First-principles data

At the MACE-MPA-0 (machine-learned potential) level, rhombohedral YGaO$_{3}$ (space group R32) (ordered, space group R32, 71% unlike pairs) shows a V/N of 12.5 Å3/atom.

According to rev-vdW-DF2, trigonal W$_{2}$Se$_{3}$Te (space group P-3m1) has a V/N of 21.8 Å3/atom.

According to DFT (PBEsol), tetragonal SrPd$_{2}$As$_{2}$ (space group I4/mmm) has a V/N of 19.5 Å3/atom.

According to CHGNet 0.3.0+D3(BJ) (machine-learned potential), nitratine (nitrate of soda) (space group R-3c) has a V/N of 12.4 Å3/atom. In experiments on it, the volume is 12.50 Å³/atom (diffraction).

At the DFT (PBEsol) level, CrVO4-type PVO$_{4}$ (ferromagnetic) shows a V/N of 10.6 Å3/atom. In the lab, PVO4 (Cmcm) shows a volume of 10.65 Å³/atom (diffraction).

At the MACE-MPA-0 (machine-learned potential) level, orthorhombic aluminum orthotantalate (space group Cmmm) shows a V/N of 10.6 Å3/atom. Experimentally, AlTaO4 (C2/m) has a volume of 11.73 Å³/atom (diffraction).

At the MACE-MPA-0 (machine-learned potential) level, monoclinic ReTcB$_{4}$ (space group C2/m) shows a V/N of 9.1 Å3/atom.

At the PET-OMat-S (machine-learned potential) level, monoclinic Pt$_{5}$Pd$_{2}$NiSi$_{8}$ (space group Pm) (uniaxial [010] strain of +2.4%) shows a V/N of 15.0 Å3/atom.

At the DFT (PBE) level, YGa4AlN6 (space group P3m1) shows a V/N of 12.6 Å3/atom.

At the MACE-MPA-0+D3(BJ) (machine-learned potential) level, rhombohedral KNbSe$_{3}$ (space group R3m) shows a V/N of 26.6 Å3/atom.

According to vdW-DF2, CuBr2 (space group P-3m1) has a V/N of 26.3 Å3/atom. In experiments on CuBr2 (C2/m), the volume is 25.58 Å³/atom (293 K, diffraction).

According to DFT (PBE), WC-type niobium(III) nitride (-3.6% equibiaxial strain in (10-10)) has a V/N of 10.4 Å3/atom. In experiments on unstrained NbN (P-6m2), the volume is 10.44 Å³/atom (diffraction).

At the SevenNet-l3i5 (machine-learned potential) level, hexagonal Li$_{2}$HfMoO$_{4}$ (space group P-6m2) shows a V/N of 10.3 Å3/atom.

At the PET-MAD-S 1.6 (machine-learned potential) level, hexagonal TaNbC$_{2}$ (space group P-6m2) (+0.75% equibiaxial strain in (0001)) shows a V/N of 11.8 Å3/atom.

At the DFT (PBE) level, TaTi4C5 (space group I4/mmm) (+0.8% biaxial strain in the (100) plane) shows a V/N of 10.5 Å3/atom.

At the PBE+U level, cubic La$_{2}$FeAlO$_{6}$ (space group Fm-3m) shows a V/N of 11.6 Å3/atom.

According to SCAN, trigonal TaNbC (space group P3m1) has a V/N of 13.8 Å3/atom.

At the DFT (PBE) level, Au3Al (space group Pm-3m) shows a V/N of 17.2 Å3/atom.

At the DFT (PBE) level, orthorhombic CdSn$_{2}$ZnO$_{4}$ (space group Imm2) shows a V/N of 18.6 Å3/atom.

At the SevenNet-0 (machine-learned potential) level, tetragonal ZrHfO$_{4}$ (space group P4/mmm) shows a V/N of 11.1 Å3/atom.

According to rev-vdW-DF2, rhombohedral MnSnS$_{3}$ (space group R3m) has a V/N of 20.1 Å3/atom.

At the rev-vdW-DF2 level, monoclinic HfSnS$_{3}$Se (space group Cm) (+2% equibiaxial strain in (001)) shows a V/N of 24.2 Å3/atom.

According to DFT (PBEsol), tetragonal Ag$_{2}$Sb (space group P4/nmm) has a V/N of 20.2 Å3/atom.

At the MACE-MPA-0 (machine-learned potential) level, hexagonal SnZn$_{2}$O$_{3}$ (space group P6$_{3}$mc) shows a V/N of 14.4 Å3/atom.

According to DFT (PBEsol), L12 PdAu3 (space group Pm-3m) has a V/N of 16.3 Å3/atom.

At the rev-vdW-DF2 level, tetragonal CdSnS$_{2}$ (space group P4mm) (at 0.5 gigapascals) shows a V/N of 23.9 Å3/atom.

According to DFT-LDA, monoclinic InGaAs$_{2}$ (space group Cm) has a V/N of 24.8 Å3/atom.

According to PET-OMat-S (machine-learned potential), CsRbIn2Cl6 (space group F-43m) has a V/N of 34.4 Å3/atom.

According to rigid-ion Morse (force field), rutile tin(IV) oxide (-1% equibiaxial strain in (001)) has a V/N of 11.8 Å3/atom. As measured, unstrained SnO2 (P42/mnm) has a volume of 11.97 Å³/atom (diffraction).

At the DFT (PBEsol) level, orthorhombic ZnSiN2 (space group Pna21) (-3% uniaxial strain along [001]) shows a V/N of 10.1 Å3/atom.

At the r²SCAN+D3(BJ) level, hexagonal indium(II) sulfide (space group P6$_{3}$/mmc) shows a V/N of 26.5 Å3/atom. Experiment gives InS (Pnnm) a volume of 23.29 Å³/atom (diffraction).

At the CHGNet 0.3.0 (machine-learned potential) level, hexagonal TiMoN$_{2}$ (space group P-6m2) (+1.6% equibiaxial strain in (0001)) shows a V/N of 10.2 Å3/atom.